PBEsol gives Mn2BaGe2 (space group #139) (FM spin arrangement) a heat of formation of -0.24 eV/atom.
PBEsol predicts that Fe4NbV (space group #216) (same cell size and shape as VReFe4) (remark: doubtful) has a magnetization M of 0.31 μB/atom.
PBEsol predicts that Mn3PdPt2 (space group #156) (alternating spin-up and spin-down (11-20) planes) has a density of electronic states g(E) within roughly 0.4 eV on either side of the Fermi level of 0.932 states/eV per atom, a largest single-site spin moment (m_max) of 3.498 μ_B and an E − E_FM (FM-initialized reference) of -277.1 meV per Mn atom.
r2SCAN gives lanthanum hafnium oxide (space group #4) a static dielectric constant of 30.0. Measurements on La2Hf2O7 (amorphous) find a static permittivity of 18 (approximate, MBD film on Si).
r2SCAN predicts that BaSr2CaSb2O (space group I4mm) has a volume of 31.4 A^3/atom.
PBEsol+DMFT gives Ni2V2Se3S3 (space group Pm) a largest screened d-shell local moment in the paramagnetic phase of 0.553 μ_B, a largest instantaneous d-shell magnetic moment of 1.919 μ_B and a quasi-particle mass in units of the bare band mass of 1.446.
N12 gives Mo3W2Ta3 (space group #44) (remark: doubtful: it includes the strain energy of another functional's geometry) a heat of formation of -0.08 eV/atom.
LDA+SOC gives krypton (space group #194) a theoretical E_gap of 6.56 eV. Measurements on Kr (solid, Fm-3m) find a band gap of 11.7 eV (20 K, optical absorption).
DD-RSH-CAM gives SnTiLi8O8 (space group #38) a theoretical E_gap of 7.20 eV.
rVV10 predicts that MnHf2Se3S3 (space group #8) has a heat of formation of -1.15 eV/atom.
HSE12 gives AgBC4N4 (space group P-43m) (+1.6% biaxial strain in the (001) plane) a theoretical E_gap of 6.52 eV.
r²SCAN+D3(BJ) predicts that C6H18N8O6S2 (space group #2) has a volume of 8.9 A^3/atom. Experimentally, C6H18N8O6S2 (P-1) has a volume of 9.19 Å³/atom (100 K, diffraction).
rMGGAC predicts that VMo2S4Se2 (space group #156) has a magnetization M of 0.11 μB/atom.
r2SCAN gives CaRb2Br2I2 (space group #139) (same cell size and shape as Rb2CaCl2I2) an elastic stiffness constant C33 of 35.51 GPa, an elastic stiffness constant C44 of 2.95 GPa and a ν_H of 0.337.
PBEsol predicts that Re7Nb6 (space group #166) has a density of electronic states g(E) within roughly 0.4 eV on either side of the Fermi level of 0.964 states/eV per atom.
r2SCAN predicts that Sn2CoMgO6 (space group #146) has a magnetization M of 0.30 μB/atom.